Simulation summary

Q: What does r²SCAN+U give for Li2VOF4 in Cmcm?
A: The calculated density is 2.92 g cm⁻³ and the energy relative to competing phases is 27 meV/atom.

Task: estimate the DFT (PBE) result for Zn6Zr2Mg in P6/mmm.
Answer: volume per atom 17.3 Å3/atom

Task: estimate the r2SCAN meta-GGA result for HgNaKTe2 in P3m1.
Answer: volume per atom 34.5 Å3/atom

Q: What does HSE06 hybrid DFT give for Cu2NaKO4 in Cmcm?
A: The computed energy band gap is 2.48 eV.

Task: estimate the r2SCAN meta-GGA result for PbRa2O4 in I4/mmm.
Answer: formation energy -2.12 eV per atom

Q: What does r2SCAN meta-GGA give for SnNiMg2 in F-43m?
A: The calculated density is 5.44 g cm⁻³, the energy relative to competing phases is 217 meV/atom, the cohesive energy is 2.86 eV per atom and the N(E_F) is 0.33 per eV per atom.

Task: estimate the r²SCAN+rVV10 result for Sn2SrCl6 in Amm2.
Answer: volume per atom 25.8 Å3/atom

Q: What does r²SCAN+rVV10 give for RbK2LuBr6 in Pc?
A: The calculated density is 3.89 g cm⁻³, the energy relative to competing phases is 8 meV/atom and the cohesive energy is 3.66 eV per atom.

Task: estimate the r2SCAN meta-GGA result for Zn2KAs4 in I4/mmm.
Answer: formation energy -0.23 eV per atom

Task: estimate the r²SCAN+rVV10 result for rhombohedral lead zirconate in R3c.
Answer: magnetic moment 0.00 μ_B/atom

Q: What does DFT (PBE) give for LuRb3Cl6 in P2_1/c?
A: The formation energy is -2.17 eV per atom.

Task: estimate the DFT (PBE) result for CaBa3Se4 in P-3m1.
Answer: volume per atom 34.5 Å3/atom

Task: estimate the r2SCAN meta-GGA result for MgAl2S4 in P-3m1.
Answer: magnetic moment 0.00 μ_B/atom

Q: What does vdW-DF-cx give for SmSCl in Pmmn?
A: The calculated density is 4.39 g cm⁻³ and the energy relative to competing phases is 81 meV/atom.

Q: What does r2SCAN meta-GGA give for V3Sc2Si4 in P2_1/c?
A: The calculated density is 4.42 g cm⁻³, the energy relative to competing phases is -52 meV/atom, the cohesive energy is 5.30 eV per atom and the N(E_F) is 0.45 per eV per atom.

Task: estimate the DFT (PBE) result for magnesium fluoride in P-4m2.
Answer: calculated density 1.02 g cm⁻³, energy relative to competing phases 151 meV/atom and cohesive energy 4.64 eV per atom
Experiment gives MgF2 (P42/mnm) a density of 3.18 g/cm³ (Irtran-1) and a cohesive energy of 4.91 eV per atom (heats of formation).

Task: estimate the r2SCAN meta-GGA result for CuAgTl2Te2 in P4/nmm.
Answer: calculated density 8.19 g cm⁻³, energy relative to competing phases 39 meV/atom and cohesive energy 2.79 eV per atom

Task: estimate the DFT (PBEsol) result for CoH3TeO6 in P63 (compare: mixture).
Answer: GGA-PBEsol atomic volume 9.30 Å3/atom and E_f (PBEsol) -1.038 eV per atom

Task: estimate the HSE06 hybrid DFT result for TaAgCl6 in R-3.
Answer: computed energy band gap 3.07 eV

Task: estimate the HSE06 hybrid DFT result for tantalum borate in I4_1/amd.
Answer: magnetic moment 0.00 μ_B/atom

Task: estimate the r²SCAN+U result for ordered aeschynite-type WFeYO6.
Answer: calculated density 6.75 g cm⁻³ and energy relative to competing phases -20 meV/atom

Q: What does DD-r²SCANH give for alpha-NaVO3 in C2/c?
A: The computed energy band gap is 6.53 eV.
When it is measured, the band gap is 3.1 eV (powder, 295 K, diffuse reflectance).

Q: What does PBE0 give for CdPb2F6 in Immm?
A: The volume per atom is 16.0 Å3/atom.

Task: estimate the r²SCAN+rVV10 result for SnNaC4 in P-3m1.
Answer: volume per atom 15.9 Å3/atom